Q: What does DFT-PBE give for tetragonal hafnium silicon selenide in P4/nmm (remark: doubtful)?
A: The elastic stiffness coefficient c44 is 87.66 GPa, the Hill-averaged Poisson ratio is 0.259, the longitudinal wave velocity of the polycrystalline aggregate is 4.722 km/s, the polycrystalline shear wave velocity is 2.693 km/s and the elastic-constant Debye temperature T_D is 338.5 K.

Q: What does DFT-PBE give for Cs3ZnCl5 in I4/mcm (remark: doubtful)?
A: The direction-averaged hole mass m_h (harmonic mean) is 2.237 mₑ.

Task: estimate the HSE03 result for cubic calcium titanate (16 GPa).
Answer: calculated bandgap 3.3 eV
In experiments on CaTiO3 (perovskite, Pnma) at ambient pressure, the band gap is 3.5 eV (approximate).

Q: What does DFT-PBE give for cubic TiRu in Pm3̄m (with the lattice vectors of TiCo)?
A: The N(E) within ~0.2 eV of E_F is 0.255 states/eV per atom, the average electron speed at the Fermi level is 7.830 10⁵ m/s, the polarization-averaged intraband plasma energy is 5.501 eV and the direction-averaged resistivity scaling figure of merit (ρ_0λ) is 12.64 10⁻¹⁶ Ω m².

Task: estimate the MS2 result for trigonal In₂BAs₃ in P3m1.
Answer: N(E) within ~0.2 eV of E_F 0.047 states/eV per atom

Task: estimate the revTPSS result for La3NbO7 in Cmcm (remark: doubtful: it includes the strain energy of another functional's geometry).
Answer: E_form -3.2 eV atom⁻¹

Q: What does DFT-r2SCAN give for rhombohedral Ru₄GeSi₃ in R3 (uniaxial [0001] strain of +2.4%, laterally clamped)?
A: The average distance from each atom to its closest neighbor is 2.402 angstrom, the shortest Si–X distance (X in the first shell) is 2.389 angstrom and the longest Si–X distance (X = first-shell neighbor) is 3.051 angstrom.

Task: estimate the DFT-r2SCAN result for rhombohedral sodium metaphosphate in R3̄c ((0001) in-plane biaxial strain of +3%).
Answer: V/N 14 Å³/atom
When unstrained NaPO3 (P21/c) is measured, the volume is 13.00 Å³/atom (diffraction).

Q: What does r²SCAN+rVV10 give for Li4Cl3Br in R-3m (at 4 GPa)?
A: The calculated bandgap is 6.2 eV.

Task: estimate the DFT-HSE06 result for rhombohedral Al₂NP in R3m (uniaxial [11̄00] strain of +1%, laterally clamped).
Answer: calculated minimum direct band gap 0.278 eV

Q: What does DFT-PBEsol give for Ti2TaVGe2Si6 in C2?
A: The a-axis length is 8.554 angstrom, the lattice constant b is 8.232 angstrom, the c is 4.766 angstrom, the ρ is 6.347 g cm⁻³, the average distance from each atom to its closest neighbor is 2.522 angstrom and the cell angle beta (conventional cell) is 90.06 degrees.

Q: What does PW91 give for trigonal B₂NP in P3m1?
A: The calculated bandgap is 0.3 eV.

Q: What does DFT-PBEsol give for Li2AgHF2 in P-3m1 (+3% biaxial strain in the (0001) plane) (remark: doubtful)?
A: The N(E) within ~0.2 eV of E_F is 0.062 states/eV per atom.

Q: What does DFT-PBEsol give for rhombohedral Zr₃Si₃N₈ in R3̄m (under uniaxial strain of +1.5% in the [112̄0] direction) (remark: doubtful)?
A: The direction-averaged hole mass m_h (harmonic mean) is 0.612 mₑ.

Task: estimate the DFT-r2SCAN result for face-centered cubic ruthenium.
Answer: N(E) within ~0.2 eV of E_F 1.045 states/eV per atom, average electron speed at the Fermi level 7.054 10⁵ m/s, shear modulus (VRH average) 191.8 GPa, Young's modulus E in the Hill approximation 482.6 GPa, elastic stiffness coefficient c11 500.3 GPa and elastic stiffness coefficient c12 248.9 GPa
In experiments on Ru (hcp, P63/mmc), the shear modulus is 173 GPa (298 K, annealed) and the Young's modulus is 414 GPa (293 K, static).

Q: What does DFT-PBE give for tetragonal Nb₂SiC in P4/mmm ((001) in-plane biaxial strain of +2%)?
A: The V/N is 15 Å³/atom.

Task: estimate the DFT-PBE result for orthorhombic SnGeSe₂ in Pmc2₁ (under uniaxial strain of +1% in the [100] direction).
Answer: direction-averaged hole mass m_h (harmonic mean) 0.354 mₑ

Task: estimate the PET-MAD-S 1.6 (machine-learned potential) result for Nb3Mo3PtAl in Pmm2 (-2.25% biaxial strain in the (100) plane).
Answer: E_strained − E_unstrained 20.73 meV atom⁻¹ and avg. in-plane stress (+ = tension) -9.454 GPa

Q: What does DFT-PBE give for hexagonal TmCr₂B in P6₂22?
A: The V/N is 14 Å³/atom.

Task: estimate the DFT-PBE result for cubic Ag₂CdPb in Fm3̄m.
Answer: frequency of the lowest Γ-point optical mode (negative values denote imaginary frequencies) 61.08 1/cm

Task: estimate the PBE+SOC result for orthorhombic Ti₂SiGe in Pmmm (under biaxial strain of +1% in the (001) plane, other dimensions fixed).
Answer: N(E) within ~0.2 eV of E_F 0.612 states/eV per atom

Q: What does DFT-PBEsol give for cubic Ba₂CoMoO₆ in Fm3̄m ((001) in-plane biaxial strain of +2%)?
A: The calculated bandgap is 0.0 eV.

Q: What does HSE06@PBE give for rhombohedral MgZnO₂ in R3̄m ((0001) in-plane biaxial strain of +0.8%)?
A: The calculated bandgap is 4.4 eV.
Experimentally, Mg0.5Zn0.5O (alloy) has a band gap of 4.5 eV (film, metastable solid solution).

Q: What does DFT-PBEsol give for orthorhombic nickel digermanide in Cmce ((001) in-plane biaxial strain of -1%)?
A: The V/N is 15 Å³/atom.

Q: What does SCAN give for hexagonal Mo₂SSe₃ in P6̄m2 (under biaxial strain of -1.5% in the (0001) plane, other dimensions fixed)?
A: The calculated bandgap is 0.5 eV.

Task: estimate the optB88-vdW result for HfNb2N3 in P-3m1 (on the lattice of HfZr2N3).
Answer: calculated bandgap 0.0 eV

Task: estimate the rSCAN result for trigonal Sn₅Ge₇Si₄ in P3m1.
Answer: E_form 0.1 eV atom⁻¹

Q: What does DFT-PBEsol give for cubic strontium zinc tungstate in Fm3̄m?
A: The m_e* is 1.60 mₑ.

Q: What does DFT-PBE give for rhombohedral Na₂TaNbO₆ in R3 (under uniaxial strain of -0.75% in the [0001] direction) (remark: doubtful)?
A: The shortest Na–X distance (X in the first shell) is 2.458 angstrom.

Task: estimate the DFT-PBE result for trigonal In₃GaN₄ in P3m1.
Answer: V/N 15 Å³/atom

Q: What does DFT (LDA) give for rock-salt silver chloride in Fm3̄m (uniaxial [110] strain of +1.5%, laterally clamped) (remark: doubtful)?
A: The direction-averaged hole mass m_h (harmonic mean) is 0.648 mₑ.

Task: estimate the PBE0 result for diaspore-type ScHO₂.
Answer: calculated minimum direct band gap 7.356 eV